crystal & symmetry & case & theory & remark & result & observed \\
\hline
ordered Ba$_{0.25}$Ca$_{0.75}$O & C2/m & - & PBE+D3(BJ) & - & orientationally averaged effective hole mass (harmonic average) 0.958 m_0 & - \\
Ni$_{3}$Zn & Pm$\bar{3}$m & - & DFT-PBEsol & - & min. optical phonon freq. at Γ (imag. as negative) 186.7 cm⁻¹ & - \\
Ge$_{2}$SiN$_{4}$ & P2$_{1}$/m & +3% (001) biaxial strain & DFT-PBE & - & longest center-to-vertex distance in the Ge coordination polyhedron 1.891 Å; strain component in the direction normal to (001) -2.196 % & - \\
LaAuIn & P$\bar{6}$2m & - & MACE-MPA-0 (machine-learned potential) & - & bulk modulus 65 GPa & - \\
Ca6SnBiN2 & Fm-3m & - & DFT (LDA) & - & electronic density of states near the Fermi level (within about 0.2 eV) 0.440 states/eV per atom; G$_{VRH}$ 46.85 GPa; aggregate Young's modulus Y (VRH) 111.8 GPa; C$_{11}$ 120.2 GPa; C$_{12}$ 30.95 GPa; C$_{44}$ 48.37 GPa & - \\
WPt & P4/mmm & uniaxial strain ε = -3% along [110] & PET-OMat-S (machine-learned potential) & - & min. optical phonon freq. at Γ (imag. as negative) 88.74 cm⁻¹ & - \\
WVSe$_{2}$Te$_{2}$ & P$\bar{6}$m2 & fixed WMoSe$_{2}$Te$_{2}$ cell & DFT-r2SCAN & - & electronic density of states near the Fermi level (within about 0.2 eV) 0.246 states/eV per atom; spin polarization P close to the Fermi level 35.72 %; maximum atom-resolved spin moment 1.198 μ_B & - \\
YGaSi & P$\bar{6}$2m & - & SevenNet-l3i5 (machine-learned potential) & - & G$_{VRH}$ 9.42 GPa; aggregate Young's modulus Y (VRH) 27.03 GPa; C$_{11}$ 73.65 GPa; C$_{12}$ 72.07 GPa; C$_{13}$ 55.86 GPa; C$_{33}$ 120.9 GPa & - \\
ZnFeO$_{2}$ & P4/mmm & - & MACE-MPA-0 (machine-learned potential) & without LO-TO splitting & highest Γ-point phonon frequency 344 cm⁻¹ & - \\
AgBiO$_{2}$ & Pmc2$_{1}$ & - & PET-OMAD-S+D3(BJ) (machine-learned potential) & doubtful: it relaxed to a cell whose proportions differ from the given one's by over 8% & atomic volume 14 Å³ per atom & - \\
BaPbHf$_{2}$O$_{6}$ & P4/mmm & - & DFT (LDA) & without LO-TO splitting & highest Γ-point phonon frequency 786 cm⁻¹ & - \\
indium(I) iodide (InI) & - & 2D sheet, uniaxially strained in-plane by -0.5%, normal to a shortest lattice vector & DFT-HSE06 & - & EA 2.5 eV & - \\
SrPbTi$_{2}$O$_{6}$ & Fm$\bar{3}$m & - & DFT-PBE & doubtful & orientationally averaged effective hole mass (harmonic average) 1.434 m_0 & - \\
InVTe$_{3}$ & P3m1 & -2% (0001) biaxial strain & PBE+D3(BJ) & - & atomic volume 29 Å³ per atom & - \\
GeMo$_{2}$SnTe$_{6}$ & R3 & - & DFT (LDA) & - & total magnetic moment per atom 0.0 μB/atom & - \\
wurtzite GaSb & P63mc & -3% biaxial strain in the (10-10) plane & PBE+D3(BJ) & - & atomic volume 28 Å³ per atom & - \\
In$_{2}$GaP$_{2}$Sb & I4mm & - & DFT-PBEsol & doubtful & electronic density of states near the Fermi level (within about 0.2 eV) 0.545 states/eV per atom & - \\
ordered GaAs$_{0.6}$Sb$_{0.4}$ & Imm2 & - & PBE0 & - & computed band gap 1.0 eV & GaAs0.6Sb0.4 (alloy, F-43m): band gap = 0.95 eV (298 K, E0 transition; flash-evaporated films and bulk samples, optical measurement) \\
Sr$_{2}$SiCO$_{6}$ & R32 & +2% (0001) biaxial strain & DFT-PBE & - & unit-cell edge length a 5.585 Å; c 17.77 Å; calculated density 3.232 g/cc; mean nearest-neighbour (NN) spacing 1.658 Å; minimum distance from Sr to its nearest neighbors 2.517 Å; longest center-to-vertex distance in the Sr coordination polyhedron 2.632 Å & - \\
ZnSn$_{3}$O$_{4}$ & P4mm & external pressure of 0.5 GPa & rev-vdW-DF2 & - & computed band gap 1.1 eV & - \\
rock-salt HfC & Fm-3m & -3% biaxial strain in the (110) plane & MACE-MPA-0 (machine-learned potential) & - & E$_{strain}$ 47.45 meV atom⁻¹; average in-plane stress (σ$_{xx}$ + σ$_{yy}$)/2 (tensile > 0) -20.93 GPa & - \\
CsNa2CuTe2 & P4mm & - & PET-MAD-S 1.6+D3(BJ) (machine-learned potential) & - & formation energy per atom -0.6 eV per atom & - \\
Pt$_{3}$ZnO$_{6}$ & Cmmm & uniaxial strain ε = +0.5% along [100] & DFT-r2SCAN & - & unit-cell edge length a 7.162 Å; unit-cell edge length b 9.942 Å; c 3.180 Å; calculated density 10.95 g/cc; mean nearest-neighbour (NN) spacing 2.018 Å; minimum distance from O to its nearest neighbors 1.972 Å & - \\
InSbSeTe2 & - & sheet, on the lattice of BiSbSeTe2 & DFT-PBE & doubtful & EA 4.9 eV & - \\
GeHf2O6 & C2 & - & DFT-PBEsol & doubtful & orientationally averaged effective hole mass (harmonic average) 3.247 m_0 & - \\
Sn$_{2}$ZnO$_{3}$ & Cmm2 & external pressure of 3 GPa & r2SCAN+D3(BJ) & - & computed smallest direct gap 1.184 eV & - \\
3R-copper indium oxide & - & - & DFT-r2SCAN & - & atomic volume 14 Å³ per atom & volume = 13.60 Å³/atom (diffraction) \\
TaTiCN & R3m & - & AM05 & - & electronic density of states near the Fermi level (within about 0.2 eV) 0.325 states/eV per atom; avg. Fermi velocity v$_{F}$ 6.784 10⁵ m/s & - \\
InGa & I-4m2 & on the lattice of PbGa & DFT-PBE & - & mean nearest-neighbour (NN) spacing 2.973 Å; mean distance d$_{avg}$ of the 6 nearest atoms from the In site 3.058 Å & - \\
InGaPAs & R3m & - & DFT-PBE & without LO-TO splitting & highest Γ-point phonon frequency 308 cm⁻¹ & - \\
CaHfNi2C2 & P-4m2 & -3% biaxial strain in the (001) plane & DFT (LDA) & - & unit-cell edge length a 3.422 Å; c 6.683 Å; calculated density 7.636 g/cc; mean nearest-neighbour (NN) spacing 1.941 Å; minimum distance from C to its nearest neighbors 1.713 Å; longest center-to-vertex distance in the C coordination polyhedron 1.713 Å & - \\
CdCoF$_{4}$ & Cmmm & shear strain of +4.5% between the [001] and [100] directions & DFT-PBE & - & total magnetic moment per atom 0.5 μB/atom & - \\